With HISS+SOC, we obtain for RuAuNi4Si6 (Pmm2) a calculated band gap E_g of 0.00 eV. Calculations on HfTiP (P-62m, No. 189) with WC yield a calculated band gap E_g of 0.00 eV. Calculations on C4H9NO2Se (P-1, No. 2) (under 1.5 GPa pressure) with B3LYP+SOC yield a calculated band gap E_g of 5.30 eV. With ωB97X, we obtain for IrAuS4 (P2/m, No. 10) (+1.5% equibiaxial strain in (001)) a calculated band gap E_g of 5.59 eV. With PBE0, we obtain for Ruddlesden-Popper Ba4Zr3S10 (I4/mmm, No. 139) (uniaxial strain ε = -3% along [110]) a calculated band gap E_g of 1.81 eV. With HSE06+D3(BJ), we obtain for C8H5NiS5 (P21, No. 4) (under 3 GPa pressure) a calculated band gap E_g of 1.03 eV. Calculations on C4HN5 (P21/c, No. 14) with DD-r²SCANH yield a calculated band gap E_g of 6.90 eV. Calculations on Ni13Co2 (C2/m, No. 12) (keeping the Fe13Co2 lattice) with DFT (PBEsol) yield a calculated band gap E_g of 0.00 eV. Calculations on cubic MgTi2O4 (-2.4% equibiaxial strain in (111)) with GFN1-xTB (tight binding) yield a calculated band gap E_g of 0.00 eV. With B1WC, we obtain for Hg3Be5S7Se (P3m1) a calculated band gap E_g of 1.36 eV. With r2SCAN meta-GGA, we obtain for CaMgSn2O6 (Pmn21, No. 31) a calculated band gap E_g of 3.11 eV. Calculations on AgCdAlTe3 (Cm) with DD-PBE0 yield a calculated band gap E_g of 1.02 eV. Calculations on InGaAl3Sb5 (Cm, No. 8) (under biaxial strain of +1.6% in the (001) plane, other dimensions fixed) with r²SCANh yield a calculated band gap E_g of 1.25 eV. With r2SCAN meta-GGA, we obtain for FePtPd14 (Amm2, No. 38) a calculated band gap E_g of 0.00 eV. Calculations on Zr4MnPdP2 (Pm, No. 6) with DFT-LDA yield a calculated band gap E_g of 0.00 eV. With HSEsol, we obtain for HfMoSeTe3 (P-6m2) a calculated band gap E_g of 0.00 eV. Calculations on Hg4S3Te (Pm, No. 6) with DFT (PBEsol) yield a calculated band gap E_g of 0.00 eV. With DSH, we obtain for ScNbO4 (Cmmm) (+1.6% uniaxial strain along [100], other dimensions held) a calculated band gap E_g of 4.23 eV. In experiments on ScNbO4 (P2/c), the optical gap is 4.8 eV (from a fit with excitons, not a Tauc plot, at room temperature, by diffuse reflectance, on a powder). With HSE06 hybrid DFT, we obtain for GaB2As3 (P63mc) (on the lattice of AlB2As3) a calculated band gap E_g of 0.55 eV. Calculations on C4MnNO5 (C2/c) with HSE06+D3(BJ) yield a calculated band gap E_g of 3.50 eV. With r2SCAN meta-GGA, we obtain for Ga3In4As4Sb3 (R3m, No. 160) (+2% equibiaxial strain in (0001)) (remark: doubtful: the gap is so narrow that the bands may be crossed or inverted) a calculated band gap E_g of 0.04 eV. Calculations on SrCaTe4 (P4/nbm, No. 125) (uniaxial [110] strain of +1.6%, laterally clamped) with DFT (PBEsol) yield a calculated band gap E_g of 0.00 eV. Calculations on YAuO2 (P63/mmc, No. 194) (uniaxial [11-20] strain of +3%, laterally clamped) with HSE06@PBE yield a calculated band gap E_g of 3.34 eV. With HSE06 hybrid DFT, we obtain for Li2MgBr4 (Cmmm, No. 65) a calculated band gap E_g of 5.84 eV. Calculations on UPt2In (I4/mmm, No. 139) (under biaxial strain of +3% in the (001) plane, other dimensions fixed) with OFR2 yield a calculated band gap E_g of 0.00 eV. Calculations on GeSe3 (P21/m, No. 11) (-0.8% equibiaxial strain in (001)) with HSE06 hybrid DFT (remark: doubtful) yield a calculated band gap E_g of 0.36 eV. In the lab, GeSe3 (amorphous) shows an optical gap of 2.09 eV (film, PECVD, as-deposited, contains hydrogen, Tauc plot). With B3LYP, we obtain for Na3Cu3As2Se2S6 (P1, No. 1) a calculated band gap E_g of 2.11 eV. With PBEsol+D3(BJ), we obtain for Al2In2PAsSb2 (Amm2) a calculated band gap E_g of 0.16 eV. Calculations on CrFe3 (R-3m, No. 166) with DFT (PBEsol) yield a calculated band gap E_g of 0.00 eV. Calculations on NaIn4I5 (R-3m, No. 166) with PBE0 yield a calculated band gap E_g of 2.59 eV. Calculations on InGaAl2BP5 (Cm, No. 8) with HSE06 hybrid DFT yield a calculated band gap E_g of 1.38 eV. With DD-PBE0, we obtain for C20H10Br8O4 (P-1, No. 2) a calculated band gap E_g of 4.10 eV.